Calculated properties

Task: estimate the r²SCAN result for Ba2CaNbO6 (C2/m) (-4.5% axial strain along [100] at fixed cross-section).
Answer: lowest optical phonon at the zone centre (negative if imaginary) -25.20 cm⁻¹

Q: What does SevenNet-l3i5 (machine-learned potential) give for ZnHgTe2 (P3m1) (remark: without LO-TO splitting)?
A: The highest zone-center phonon frequency is 163 cm-1.

Task: estimate the HISS result for NbW4 (I4/m) (remark: without LO-TO splitting).
Answer: highest zone-center phonon frequency 278 cm-1

Q: What does HISS give for CsClF6 (R-3m) (+2% uniaxial strain along [11-20], other dimensions held)?
A: The calculated smallest direct gap is 5.310 eV, the energy relative to the unstrained cell is 0.323 meV/atom and the uniaxial stress, positive in tension is 0.229 GPa.

Task: estimate the PET-OMAD-S+D3(BJ) (machine-learned potential) result for K4Cu4SeS3 (Imm2) (-2.4% isotropic strain within the (010) plane).
Answer: lowest optical phonon at the zone centre (negative if imaginary) 67.02 cm⁻¹

Q: What does PBEsol+SOC give for SrPo (Fm-3m)?
A: The volume is 38.9 Å³/atom.
As measured, it has a volume of 39.23 Å³/atom (diffraction).

Q: What does PBEsol give for Sn5SSe3Te (R3m) (using the Ge5SSe3Te cell parameters)?
A: The density of states within about 0.2 eV of the Fermi level is 0.124 states/eV per atom.

Task: estimate the optB88-vdW result for WRu3Al2 (P4/mmm).
Answer: volume 14.0 Å³/atom

Task: estimate the HSE06 result for CaInSeS (R3m).
Answer: calculated band gap 0.00 eV

Task: estimate the SevenNet-0 (machine-learned potential) result for AgInSe2O8 (C2/m).
Answer: shear modulus (Hill average) 14.76 GPa, Young's modulus (Hill average) 37.83 GPa, Poisson's ratio (Hill average) 0.281, longitudinal speed of sound in a polycrystal 3.304 km/s, transverse speed of sound in a polycrystal 1.823 km/s and elastic Debye temperature 240.8 K

Q: What does LDA (VWN) give for Pb3SnS4 (Amm2)?
A: The calculated smallest direct gap is 0.836 eV.

Q: What does PBEsol give for TlInCd2F4Cl2 (I4mm)?
A: The static dielectric constant is 17.7.

Q: What does HSE06 give for AgTaCl6 (R-3) (+1.5% isotropic strain within the (0001) plane)?
A: The volume is 27.4 Å³/atom.

Task: estimate the r2SCANh result for SrH2PbO2BrCl (Cm).
Answer: calculated band gap 4.44 eV

Task: estimate the r²SCAN result for KNa2Au3SbP (R3m) (+1.6% biaxial strain in the (0001) plane).
Answer: lattice constant a 5.978 Å, lattice constant c 19.76 Å, density 6.752 g/cm³, mean distance to the nearest neighbour 2.745 Å, shortest distance from Sb to its first shell of neighbours 2.703 Å and longest distance from Sb to its first shell of neighbours 2.703 Å

Task: estimate the PBEsol result for BaW2O6 (C2/m).
Answer: lowest optical phonon at the zone centre (negative if imaginary) 80.81 cm⁻¹

Q: What does PBEsol give for VIr5 (Cmmm) (remark: without LO-TO splitting)?
A: The highest zone-center phonon frequency is 251 cm-1.

Q: What does AM05 give for NaFeO6Cl (P312)?
A: The volume is 11.3 Å³/atom.

Task: estimate the r2SCAN+D4 result for RbHS (P21/m) (remark: without LO-TO splitting).
Answer: highest zone-center phonon frequency 2658 cm-1

Q: What does LDA give for AlGe (P-1)?
A: The formation energy is 0.04 eV/atom.

Task: estimate the r2SCAN0 result for HgMgSe2 (Pmc21) (+1.2% isotropic strain within the (001) plane).
Answer: calculated band gap 2.43 eV

Q: What does r²SCAN give for La2Ag2SbP (P-6m2)?
A: The resistivity times mean free path, ρλ (along c) is 21.72 10⁻¹⁶ Ω m².

Q: What does PBEsol give for FeAuF6 (R-3)?
A: The net magnetic moment is 0.38 μB/atom.

Task: estimate the LAK result for Ta3Mo (Fm-3m).
Answer: density of states within about 0.2 eV of the Fermi level 1.107 states/eV per atom and mean Fermi velocity 5.706 10⁵ m/s